GeS (Pmma, no. 51) | rev-vdW-DF2 | volume 26.6 Å³/atom; vs measured: GeS (Pnma): volume 20.48 Å³/atom (diffraction)
Co₂GaSc₃ (P4/mmm, no. 123), spin-polarized, FM | BEEF-vdW | volume 16.7 Å³/atom
AgCu₃Te₄Ti (I222, no. 23), -2.4% biaxial strain parallel to (001) | PET-OMAD-S (machine-learned potential) | volume 23.7 Å³/atom
AlScSi₂ (P-3m1, no. 164) | r²SCAN+SOC | volume 17.8 Å³/atom
Ta5Nb4 (I4/mmm), +3% uniaxial strain along [001] | GGA-PBEsol | volume 17.7 Å³/atom
AsBi₃Rh₄Ti₄ (P-43m, no. 215) | SOGGA | volume 18.8 Å³/atom
C₂H₃N (P2₁/c, no. 14) | vdW-DF2 | volume 10.3 Å³/atom; vs measured: volume 11.06 Å³/atom (201 K, diffraction)
Al₅Ni₄Pt (P4/m, no. 83), -2% biaxial strain parallel to (001) | r²SCAN | volume 12.2 Å³/atom